r2SCAN+SOC run on orthorhombic BaZnHgGa2 (Imm2, #44) finished: average volume per atom = 23.4 Å³/atom
PBEsol run on Pd8Sn3Pb (Pm), -2% uniaxial strain along [100] finished: average volume per atom = 16.6 Å³/atom
EAM (force field) run on Ta4Au (I4/m) (remark: doubtful: it relaxed to a cell whose proportions differ from the given one's by over 8%) finished: average volume per atom = 18.3 Å³/atom
SevenNet-0 (machine-learned potential) run on monoclinic Pd2Ni2SnGe (C2/m, #12) finished: average volume per atom = 15.0 Å³/atom
HSE06 run on trigonal Ga3TiSn2N2 (P3m1, #156) finished: average volume per atom = 20.8 Å³/atom
PBEsol run on MgCd3Zn2Se6 (Cm), -1% biaxial strain in the (001) plane finished: average volume per atom = 25.6 Å³/atom
SG4 run on monoclinic SrH4O2Br2 (C2/m, #12) finished: average volume per atom = 21.2 Å³/atom
HSE06+D3 run on rhombohedral COSe (R3m, #160), at 1 GPa finished: average volume per atom = 22.0 Å³/atom
PBEsol run on MgIn2HfO6 (R-3), -1% uniaxial strain along [1-100] finished: average volume per atom = 12.3 Å³/atom
SevenNet-0 (machine-learned potential) run on tetragonal La2Co4GeSb3 (P-4m2, #115) finished: average volume per atom = 19.3 Å³/atom
r2SCAN run on trigonal PbGeSeO6 (P312, #149), +0.75% uniaxial strain along [0001] finished: average volume per atom = 12.9 Å³/atom
rev-vdW-DF2 run on ZrSeTe (P3m1) finished: average volume per atom = 27.4 Å³/atom
HSE06 run on cubic Cr7Si (Pm-3, #200) finished: average volume per atom = 11.1 Å³/atom
LDA run on 1T-PtSe2, -0.5% uniaxial strain along [11-20] finished: average volume per atom = 19.7 Å³/atom [observed: unstrained PtSe2 (P-3m1): volume = 20.18 Å³/atom (diffraction)]
PBEsol run on rhombohedral LuBiC3N6 (R3, #146), -2% biaxial strain in the (0001) plane finished: average volume per atom = 15.8 Å³/atom
r2SCAN run on trigonal Nb3Ru2Mo4 (P-3m1, #164) finished: average volume per atom = 15.9 Å³/atom